Computed values

At the DFT (PBE) level, YGaO₃ (space group R3̄c, no. 167) shows an electron effective mass m* of 0.50 m₀.
According to MACE-MPA-0 (machine-learned potential), Zn₂SnSiO₆ (space group R3, no. 146) has a modulus of rigidity (Hill average) of 97.13 GPa, a Young's modulus (Voigt–Reuss–Hill average) of 251.3 GPa, a C11 of 371.2 GPa, a C12 of 156.7 GPa, a C13 of 124.2 GPa and a C33 of 292.4 GPa.
According to DFT-LDA, Ti3WAl8 (space group Amm2) has a density of states within about 0.4 eV of the Fermi energy of 0.532 states/eV per atom.
According to DFT (PBE), CaMnN₂ (space group P6₃/mmc, no. 194) (collinear AFM, moments changing sign from one (101̄0) plane to the next) has a max. atomic spin moment m_s of 2.662 μB and an E − E_FM (FM-initialized reference) of -12.71 meV per Mn atom.
Measurements on ZnSnAs2 (I-42d) find a formation enthalpy of -58.6 kJ/mol. At the DFT-LDA level, ZnSnAs₂ (space group P4̄m2, no. 115) shows a formation energy from the elements of -0.1 eV per atom.
According to PBE+D3(BJ), LiAlTe2 (space group R-3m) has a frequency of the lowest Γ-point optical mode (negative values denote imaginary frequencies) of 67.06 cm⁻¹.
According to rSCAN, CuMnSb (space group I4̄m2, no. 119) has a net magnetization of 0.0 μB per atom.
According to DFT (PBE), cubic In₂Ge₂O₇ (biaxial ε_∥ = -1%, (110) plane) (remark: doubtful) has a hole conductivity effective mass (directional harmonic mean) of 1.803 m₀.
At the r2SCAN meta-GGA level, ZrTaTi2Ge2Si6 (space group C2) shows a cell volume per atom of 15 A^3/atom.
According to DFT (PBE), Ga₂ScAlO₆ (space group R3, no. 146) has a modulus of rigidity (Hill average) of 88.41 GPa, a Young's modulus (Voigt–Reuss–Hill average) of 229.9 GPa, a C11 of 348.8 GPa, a C12 of 160.2 GPa and a C13 of 106.9 GPa.
According to PET-OMat-S (machine-learned potential), Hf₂WPtSi₄ (space group Pm, no. 6) (remark: without LO-TO splitting) has a top zone-centre optical mode of 406 cm⁻¹.
According to DFT (PBEsol), Sr2TiZrO6 (space group P4/mmm) (remark: doubtful) has an electron effective mass m* of 0.66 m₀.
At the DFT (PBE) level, Mn₃Fe₂Ni (space group Pmm2, no. 25) (remark: doubtful: it includes the strain energy of another functional's geometry) shows a formation energy from the elements of 0.0 eV per atom.
At the DFT-LDA level, CaCdO₂ (space group P4/mmm, no. 123) (biaxial ε_∥ = +3.6%, (001) plane) shows a cell volume per atom of 13 A^3/atom.
At the DFT (PBE) level, Pb₃ZrTi₂O₉ (space group Cmm2, no. 35) (strained +4.5% in shear between [010] and [100]) shows a mean nearest-neighbor separation of 2.015 angstrom, a d_min(Pb–first shell) of 2.473 angstrom and a maximum first-shell bond length around lead of 2.906 angstrom.
According to GFN1-xTB (tight binding), Al₄P₂AsSb (space group Pmm2, no. 25) (biaxial ε_∥ = -3%, (010) plane) has a cell volume per atom of 21 A^3/atom.
According to GW (G₀W₀@PBE), LiNbCl₆ (space group R3̄, no. 148) has a calculated bandgap energy of 3.9 eV.
According to DFT (PBE), CoAg₃ (space group P6̄m2, no. 187) (biaxial ε_∥ = +2%, (0001) plane) has a perpendicular strain ε_⊥ along the (0001) normal of -1.801 %.
According to PET-OMat-S (machine-learned potential), Hf₄AlGeC₂ (space group P6̄m2, no. 187) has a cell volume per atom of 16 A^3/atom.
According to DFT (PBEsol), BaCaMg4As4 (space group P2/m) (-1.6% biaxial strain in the (001) plane) has a frequency of the lowest Γ-point optical mode (negative values denote imaginary frequencies) of 88.37 cm⁻¹.
According to r2SCAN meta-GGA, PtAsCu6 (space group Fm-3m) has a frequency of the lowest Γ-point optical mode (negative values denote imaginary frequencies) of 86.58 cm⁻¹.
At the LDA (VWN) level, Ni₃Cu₃Sn₂ (space group Pm, no. 6) (pressurized to 6 GPa) shows a calculated bandgap energy of 0.0 eV.
At the DFT-LDA level, CdZn5SeTe5 (space group P3m1) shows an electron effective mass m* of 0.07 m₀.
At the BLYP level, Ti₂W₅ (space group Fmmm, no. 69) (+2% uniaxial strain parallel to [100]) shows a cell volume per atom of 17 A^3/atom.
At the GFN1-xTB (tight binding) level, AgCuCl₂ (space group P3m1, no. 156) (biaxial ε_∥ = -1.2%, (0001) plane) shows a cell volume per atom of 23 A^3/atom.
According to MACE-MPA-0 (machine-learned potential), TaZrSi₂ (space group R3̄m, no. 166) (biaxial ε_∥ = +1%, (0001) plane) has an energy relative to the unstrained structure of 1.716 meV/atom and a mean in-plane stress σ_∥ (positive = tensile) of 1.512 GPa.
At the PBEsol0 level, GeSi₃ (space group P3m1, no. 156) (biaxial ε_∥ = +1%, (101̄0) plane) shows a calculated smallest direct gap of 2.105 eV.
According to DFT (PBEsol), B2 ErZn (space group Pm3̄m, no. 221) (-1% uniaxial strain parallel to [110]) has a net magnetization of 1.2 μB per atom.
At the r2SCAN meta-GGA level, Ba₃V₄O₉ (space group C2, no. 5) shows a max. atomic spin moment m_s of 1.840 μB.
According to PET-OMAD-S (machine-learned potential), Cd₂Zn₆S₇Se (space group P3m1, no. 156) (biaxial ε_∥ = +0.8%, (0001) plane) has an energy relative to the unstrained structure of 1.084 meV/atom and a mean in-plane stress σ_∥ (positive = tensile) of 1.021 GPa.
At the optB88-vdW level, WMoS4 (space group P-6m2) (-1.5% biaxial strain in the (0001) plane) shows a hole conductivity effective mass (directional harmonic mean) of 0.750 m₀.
As measured, Ba2YInSe5 (Cmc21) has a volume of 29.37 Å³/atom (153 K, diffraction). At the PET-OMat-S (machine-learned potential) level, Ba2YInSe5 (space group Cmc21) shows a cell volume per atom of 31 A^3/atom.